Calculated properties

With r²SCAN, we obtain for VTaSi (0 0 1) (Pnma, #62) (film thickness 15.7 Å) an E_vac − EF of 4.38 eV.
Calculations on neutral Ag_La (next to 3 Ag and 4 Pd) in Ag3PdLa4 (Pmm2, #25) (relative to the pure elements, supercell of 32 atoms) with GGA-PBEsol yield a formation energy of 1.06 eV.
Calculations on Cd_Cu in CuRbTe3 (C2/c, #15) (1-in-6 replacement) with rev-vdW-DF2 yield a N(E) within ~0.4 eV of EF of 0.386 states/eV per atom.
Calculations on GaAu2BaGe (I-4m2, #119) with HSE yield an incompressibility of 64 GPa.
With MS-B86bl, we obtain for a 2D form of PtHfS4 (C2/m, #12) (2L) an EA of 4.66 eV.
With HSE, we obtain for Be substituting for Si in alpha-cristobalite SiO2 (P41212) (1 in 8) a substitution energy E_sub of 7.11 eV.
With GGA-PBEsol, we obtain for neutral V_Cu (site 3 of 5) in Cu9Ag (Cmmm, #65) (50-site supercell, μ_Cu at the Cu-rich limit) a formation energy of 1.13 eV.
Calculations on MgNaRbO2 (0 0 1) (C2/c, #15) (film thickness 6.9 Å) with r²SCAN yield a theoretical energy gap of 2.07 eV.
With GGA-PBEsol, we obtain for Mn2SrF6 (P-31m, #162) an elastic stiffness constant C44 of 33.23 GPa, a largest local magnetic moment (spin contribution) of 4.351 μB, a Poisson's ratio (Voigt–Reuss–Hill average) of 0.350, a longitudinal wave speed cL in a polycrystal of 4.989 km/s, a speed of sound (shear waves, polycrystal) of 2.393 km/s and a Debye temperature derived from elastic moduli of 324.6 K.
Experiment gives bulk GeP (C2/m) a band gap of 0.9 eV. With LDA, we obtain for a sheet of GeP (P-3m1) (2 layers) a theoretical direct band gap of 0.956 eV.
Calculations on In3AgRh2La3 (P-62m, #189) with r²SCAN yield a N(E) within ~0.2 eV of EF of 0.699 states/eV per atom.
Calculations on the (110) surface of Mg3Pb4Se7 (C2/m) (8.0 Å film) with HSE yield a theoretical direct band gap of 2.518 eV.